Calculated properties

Compound	Space group	Case	Functional	Remark	Result	experiment
rock-salt magnesium sulfide	Fm-3m	-1.5% equibiaxial strain in (001)	BLYP+D3	-	volume 17.9 Å³/atom	unstrained MgS (Fm-3m): volume 17.61 Å³/atom (diffraction)
Ga6Al2NP7	Pm	+0.8% equibiaxial strain in (100)	GFN1-xTB (tight binding)	-	volume 21.2 Å³/atom	-
hexagonal InGaO3	P63/mmc	-1% biaxial strain in the (0001) plane	HSE06@PBE	-	calculated smallest direct gap 3.467 eV	unstrained InGaO3 (β-Ga2O3 type, C2/m): band gap 3.3 eV (approximate)
Li2TiO3	Immm	+1.12% shear strain between [001] and [100]	GGA-PBEsol	-	energy relative to the unstrained cell 0.139 meV/atom; shear stress 0.455 GPa	-
potassium lithium telluride (KLiTe)	P4/nmm	+3% equibiaxial strain in (001)	r2SCAN+D3(BJ)	-	energy relative to the unstrained cell 6.249 meV/atom; mean in-plane stress, positive in tension 1.115 GPa	-
Co4GeSi3	R3	-	DFT-LDA	-	volume 10.7 Å³/atom	-
rock-salt CaSe	Fm-3m	+0.75% uniaxial strain along [110]	PET-OMat-S+D3(BJ) (machine-learned potential)	-	energy relative to the unstrained cell 0.333 meV/atom; uniaxial stress, positive in tension 0.569 GPa	-
WGeSi	Cmcm	-0.8% strain applied along the [100] axis	DFT-LDA	-	longest distance from W to its first shell of neighbours 2.710 Å; mean transverse strain 0.119 %	-
HfRe2 intermetallic	P63/mmc	-0.75% equibiaxial strain in (0001)	r²SCAN	-	density of states within about 0.4 eV of the Fermi level 0.772 states/eV per atom; energy relative to the unstrained cell 2.757 meV/atom; mean in-plane stress, positive in tension -3.438 GPa	-
cubic strontium titanate	Pm-3m	-1% strain applied along the [110] axis	HSEsol	-	calculated band gap 3.24 eV	unstrained SrTiO3 (perovskite, Pm-3m): band gap 3.25 eV (ellipsometry)
Ir2RhCoAl4 intermetallic	P4/mmm	-	SevenNet-l3i5 (machine-learned potential)	-	energy of formation -0.91 eV/atom	-
magnesium copper hafnium oxide (MgCu2HfO4)	P-6m2	-	PET-OMat-S (machine-learned potential)	without LO-TO splitting	top optical phonon 521 cm-1	-
potassium bismuth titanium oxide (KBiTi2O6)	Amm2	in the KBiHf2O6 lattice	GGA-PBE	-	hole mass (harmonic mean over directions) 1.716 m_e	-
potassium iodide	-	2D slab, in the TlI lattice	GGA-PBE	-	electron affinity 1.78 eV	-
Ti6AlSiC4	P-6m2	-1% strain applied along the [1-100] axis	GGA-PBE	-	calculated band gap 0.00 eV	-
cubic GeTe	Fm-3m	-	PBE0	-	calculated band gap 0.00 eV	GeTe (amorphous): optical gap 0.7 eV (298 K, Tauc gap)
YLuO3	P3m1	-1.5% biaxial strain in the (0001) plane	GGA-PBE	-	mean electron mass 0.48 m_e	-
α-magnesium sulfate	-	sheared by +3.6% between the [010] and [100] axes	HSE06@PBE	-	calculated band gap 7.49 eV	-
MoReTe4	P-6m2	-	PBE+D3(BJ)	-	net moment 0.08 μB/atom	-
ZrSiC2	P63mc	+0.75% equibiaxial strain in (0001)	DFT-LDA	-	hole mass (harmonic mean over directions) 0.801 m_e	-
scandium aluminum nitride (ScAlN2)	R3m	+0.75% equibiaxial strain in (10-10)	GGA-PBEsol	without LO-TO splitting	top optical phonon 676 cm-1	-
Cu2ZnSnSSe3	Cm	+3% equibiaxial strain in (001)	GGA-PBEsol	-	lattice constant a 8.115 Å; lattice constant b 8.169 Å; lattice constant c 6.730 Å; density 5.404 g/cm³; mean distance to the nearest neighbour 2.363 Å; shortest distance from Sn to its first shell of neighbours 2.494 Å	-
titanium vanadium oxide (TiVO4)	Pnc2	-3.6% equibiaxial strain in (100)	GGA-PBE	-	density of states within about 0.4 eV of the Fermi level 0.410 states/eV per atom; spin polarisation near the Fermi level 97.23 %; largest spin moment on one atom 1.075 μB	-
Fe5Co2Ni3 intermetallic	P2/m	-2% strain applied along the [010] axis	GGA-PBE	-	density of states within about 0.2 eV of the Fermi level 0.965 states/eV per atom; spin polarisation near the Fermi level -33.41 %; largest spin moment on one atom 2.491 μB	-